Formula  Symmetry  System  Functional  Remark  top zone-centre optical mode [1/cm]  measured
ScGaAl2O6  R3  -  MACE-MPA-0 (machine-learned potential)  without LO-TO splitting  687  -
hcp Co  P6₃/mmc  (0001) in-plane biaxial strain of +2.4%  MEAM (force field)  without LO-TO splitting  269  -
WSSe  -  sheet, -1.6% in-plane biaxial strain  GFN1-xTB (tight binding)  without LO-TO splitting  430  -
LiBi  P4/mmm  -  DFT-PBE  without LO-TO splitting  260  -
B₂NP  R3m  (112̄0) in-plane biaxial strain of +0.8%  DFT (LDA)  without LO-TO splitting  992  -
PtGe  F4̄3m  -  PET-OMAD-S (machine-learned potential)  without LO-TO splitting  236  -
InGaN2  P3m1  -4.5% uniaxial strain along [1-100]  GFN1-xTB (tight binding)  without LO-TO splitting  473  -
hexagonal InN  -  (0001) in-plane biaxial strain of +1.5%  PBE+D3(BJ)  without LO-TO splitting  528  InN (F-43m): highest zone-centre phonon 457 cm⁻¹ (film, Raman scattering)
ordered InGa₀.₅Al₀.₅O₃  Cm  -  DFT-PBE  without LO-TO splitting  680  -
AlBN₂  P3m1  -  PET-OMAD-S (machine-learned potential)  without LO-TO splitting  1141  -
ordered ZnS₀.₅Te₀.₅  R3m  -  PET-OMAD-S (machine-learned potential)  without LO-TO splitting  296  -
SrHF  F-43m  -0.75% biaxial strain in the (001) plane  DFT-PBEsol  without LO-TO splitting  844  -
cubic SnTe  -  (110) in-plane biaxial strain of +2%  DFT-PBEsol  without LO-TO splitting  33  unstrained SnTe (rock salt, Fm-3m): zone-centre TO phonon 3.2 meV (4 K)
ZnSiN₂  R3m  (0001) in-plane biaxial strain of +1%  DFT-PBE  without LO-TO splitting  974  -
Pb₃S₂Se  I4/mmm  -  SevenNet-l3i5 (machine-learned potential)  without LO-TO splitting  175  -
GeSi3  R3m  -  SevenNet-0 (machine-learned potential)  without LO-TO splitting  394  Si0.75Ge0.25 (diamond-type random alloy, Fd-3m): highest zone-centre phonon 502 cm⁻¹ (film, 300 K, Raman scattering)